PBE run on AlMg [Pm-3m, No. 221] finished: volume = 19.4 Å³/atom
PBEsol run on Al6C5 [C2/m, No. 12], at the lattice parameters of Hf6C5 finished: density of states within about 0.4 eV of the Fermi level = 0.379 states/eV per atom
PBE run on TaTiO4 [I-4m2, No. 119], under 12 GPa finished: calculated band gap = 0.00 eV
PET-MAD-S 1.6 (machine-learned potential) run on Si4Ge3C [P-43m, No. 215] finished: shear modulus (Hill average) = 65.73 GPa, Young's modulus (Hill average) = 162.3 GPa, elastic constant C11 = 164.9 GPa, elastic constant C12 = 70.28 GPa, elastic constant C44 = 81.94 GPa
WC run on In6P5As [C222] finished: calculated band gap = 0.37 eV
PBE run on CoHfSc2B4 [C2/m, No. 12] finished: net moment = 0.00 μB/atom
PBE run on zinc-blende silicon carbide finished: static permittivity = 10.3; vs measured: static permittivity = 9.72 (β, 300 K)
PBEsol run on TiBa2OF6 [Cc, No. 9], uniaxially strained by +1.5% along [010] finished: lattice constant a = 11.33 Å, lattice constant b = 9.407 Å, lattice constant c = 7.174 Å, density = 4.918 g/cm³, mean distance to the nearest neighbour = 2.161 Å, shortest distance from Ti to its first shell of neighbours = 1.745 Å; vs measured: TiBa2OF6 (Cc): a = 11.446, b = 9.304, c = 7.252 Å (diffraction structure refinement, on the paper's own axes)